ordered Mg₀.₅Zn₀.₅O (No. 166)
functional: PBE+D3(BJ)
theoretical smallest direct gap: 2.179 eV
experimental value: Mg0.5Zn0.5O (alloy, P63mc): band gap 4.5 eV (film)

AlNbTe₄ (No. 10), two-dimensional crystal, 2 ML
functional: SCAN
theoretical band gap: 0.0 eV

In₃GaSe₂S₂ (No. 160), neutral S on the Ga site (SGa), biaxially strained by +2.4% in the (0001) plane (ordered-cell indices), supercell of 32 atoms
functional: rev-vdW-DF2
remark: doubtful
net spin moment of the cell: 0.141 μB
largest spin moment on one atom: 0.028 μB

Ga₄AlAs₄Sb(100) (No. 44), slab thickness = 8.3 Å
functional: DFT (PBE)
theoretical band gap: 0.8 eV

ordered Al₁.₅Ga₀.₅O₃ (No. 8)
functional: DFT (PBE)
remark: doubtful: it includes the strain energy of another functional's geometry
energy of mixing from Ga2O3 and Al2O3 in the C2/m structure: 2.069 meV/atom

ordered SnS₀.₇₅Se₁.₂₅ (No. 6), two-dimensional crystal, 2 ML
functional: r2SCAN+D3(BJ)
remark: doubtful
electron affinity: 5.2 eV

Sc2Te3 (R-3m), sheet, 1 layer
functional: PBE+D3(BJ)
ionization potential: 5.2 eV

Cu₂AlGaS₄ (No. 82), neutral Cu on the Al site (CuAl), 32-atom simulation cell
functional: r2SCAN+rVV10
remark: doubtful: the moment doesn't fit the electron count, so bands are partly filled on this k-mesh
net spin moment of the cell: 0.591 μB
largest spin moment on one atom: 0.070 μB